Computed values

The (10-10) face of SrAu2Ga (space group P63/mmc) (11.7 Å thick) was studied in HSE06, where its calculated band gap E_g equals 0.00 eV.
Within HSE06, WPt3Ni (space group C2/c) is found to have a calculated band gap E_g of 0.00 eV.
Within sX-LDA, Fr3FeF6 (space group Fm-3m) is found to have a calculated band gap E_g of 7.14 eV.
Within HSE06, the (010) face of Rb2CaSn2Se4 (space group C2/m) (6.2 Å thick) (remark: doubtful: the cell's symmetry or starting geometry may have kept it from a lower structure) is found to have a calculated band gap E_g of 2.32 eV.
Sr2NiH5 (space group I4mm) was studied in optB88-vdW, where its calculated band gap E_g equals 0.00 eV.
Within HSE06, the (110) face of K3In2Br5 (space group I4/mmm) (13.0 Å thick) is found to have a calculated band gap E_g of 3.20 eV.
CuTa2O6 (space group P-1) was studied in HSE06 (remark: not the ground state), where its calculated band gap E_g equals 3.49 eV. In experiments on CuTa2O6 (phase not stated), the band gap is 2.4 eV.
The (100) surface of ScZr2Au6 (space group C2/m) (6.5 Å film) was studied in r2SCAN+SOC, where its calculated band gap E_g equals 0.00 eV.
Within MS2, a 2D slab of bismuth selenobromide (BiSeBr) (space group P63mc) (4 monolayers) is found to have a calculated band gap E_g of 0.75 eV. Experimentally, bulk BiSeBr (Pnma) has an optical gap of 1.54 eV (light polarised E perpendicular to c).
CsGaC2O6 (space group P-1) was studied in HSE12, where its calculated band gap E_g equals 6.37 eV.
Y3NiPtAg3 (space group P-62c) was studied in r2SCAN, where its calculated band gap E_g equals 0.00 eV.
Within LDA, MgLaCuZn (space group F-43m) is found to have a calculated band gap E_g of 0.00 eV.
Fe2Pd3Ni (space group C2/m) was studied in BEEF-vdW, where its calculated band gap E_g equals 0.00 eV.
Within PBEsol, the (11-20) face of BaRhCu2 (space group R3m) (6.4 Å thick) is found to have a calculated band gap E_g of 0.00 eV.
Within HSE06, the (110) face of V2MoFe (space group Fm-3m) (8.3 Å thick) is found to have a calculated band gap E_g of 0.00 eV.
Within HSEsol, PtGeS (space group Pca21) is found to have a calculated band gap E_g of 1.32 eV.
Within HISS, the (100) surface of BeGeN2 (space group Pna21) (12.9 Å film) is found to have a calculated band gap E_g of 3.24 eV. Experimentally, bulk BeGeN2 (Pmc21) has a band gap of 4.9 eV (powder, diffuse reflectance).
Within HSE06, the (100) face of lanthanum cobaltite (LaCoO3) (space group Pnma) (8.0 Å thick) (remark: doubtful) is found to have a calculated band gap E_g of 1.25 eV. When bulk LaCoO3 (R-3c) is measured, the band gap is 0.3 eV.
Within PBEsol+DMFT, NiCu5 (space group P-3m1) is found to have a calculated band gap E_g of 0.00 eV.
Within PBEsol, the (10-10) face of Sr2CaAg6 (space group P6/mmm) (7.1 Å thick) is found to have a calculated band gap E_g of 0.00 eV.
The (001) face of KInS (space group Cmcm) (12.0 Å thick) was studied in PBEsol, where its calculated band gap E_g equals 0.92 eV.
Within HSE03, the (001) surface of Ca2ScO3 (space group Immm) (19.7 Å film) is found to have a calculated band gap E_g of 0.00 eV.
The (001) surface of CoCrP2 (space group P21/m) (5.8 Å film) was studied in r2SCAN, where its calculated band gap E_g equals 0.00 eV.
Within HISS, the (010) face of strontium zinc oxide (SrZnO2) (space group Pna21) (10.8 Å thick) is found to have a calculated band gap E_g of 4.15 eV. Experiment gives SrZnO2 (Pnma) a band gap of 3.95 eV (nanostructure, optical absorption edge).